{"compound": "Zn9NiMn2", "space_group": "P-1", "method": "r2SCAN", "V/N [Å³ per atom]": 13.6}
{"compound": "MgCu5Au7", "space_group": "Imm2", "method": "r2SCAN", "V/N [Å³ per atom]": 15.8}
{"compound": "AuCuSc2C", "space_group": "P4/mmm", "method": "r2SCAN", "V/N [Å³ per atom]": 15.7}
{"compound": "Sn2Pd9V", "space_group": "P4/mmm", "method": "r2SCAN", "V/N [Å³ per atom]": 15.5}
{"compound": "IrMnCrSi", "space_group": "F-43m", "method": "r2SCAN", "V/N [Å³ per atom]": 12.8}
{"compound": "Pd3Mg2Ca", "space_group": "P4/mmm", "method": "r2SCAN", "V/N [Å³ per atom]": 17.6}
{"compound": "La3Al", "space_group": "Pmmn", "method": "r2SCAN", "V/N [Å³ per atom]": 30.7}
{"compound": "TlIn2PuI6", "space_group": "R3", "method": "r2SCAN+U", "V/N [Å³ per atom]": 47.8}
{"compound": "CoSc2B6", "space_group": "Pbam", "method": "r2SCAN", "V/N [Å³ per atom]": 9.1}
{"compound": "K2MoS4", "space_group": "Pnma", "method": "r2SCAN+rVV10", "V/N [Å³ per atom]": 27.3, "measured": "volume 27.52 Å³/atom (153 K, diffraction)"}
{"compound": "AuPdZr2", "space_group": "Pmc21", "method": "r2SCAN", "V/N [Å³ per atom]": 19.7}
{"compound": "CoMgH3", "space_group": "Pm-3m", "method": "r2SCAN", "V/N [Å³ per atom]": 7.2}
{"compound": "InZnCaSr", "space_group": "F-43m", "method": "r2SCAN", "V/N [Å³ per atom]": 29.1}
{"compound": "Ga6InZn2", "space_group": "C2/m", "method": "r2SCAN", "V/N [Å³ per atom]": 18.9}
{"compound": "Pr2PtO4", "space_group": "Cmce", "method": "r2SCAN", "V/N [Å³ per atom]": 15.0}
{"compound": "RuV3Hf2", "space_group": "P63/mmc", "method": "r2SCAN", "V/N [Å³ per atom]": 16.1}
{"compound": "YSc2Mg5", "space_group": "I4/mmm", "method": "r2SCAN", "V/N [Å³ per atom]": 24.0}
{"compound": "Sn2Co2BaO7", "space_group": "C2/m", "method": "r2SCAN+U", "V/N [Å³ per atom]": 12.4}
{"compound": "C6H12N2O2S", "space_group": "P-1", "method": "r2SCAN+rVV10", "V/N [Å³ per atom]": 8.3, "measured": "volume 8.89 Å³/atom (296 K, diffraction)"}
{"compound": "WTiMgO6", "space_group": "P-31c", "method": "r2SCAN", "V/N [Å³ per atom]": 11.0}
{"compound": "Ac2AgSbO6", "space_group": "C2/m", "method": "r2SCAN", "V/N [Å³ per atom]": 15.2}
{"compound": "AuCs3Te2", "space_group": "R-3c", "method": "r2SCAN+rVV10", "V/N [Å³ per atom]": 50.7}
{"compound": "V6MgO5F19", "space_group": "P1", "method": "r2SCAN+U+rVV10", "V/N [Å³ per atom]": 12.0}
{"compound": "SnAl3Au4Ca2", "space_group": "P-4m2", "method": "r2SCAN", "V/N [Å³ per atom]": 21.0}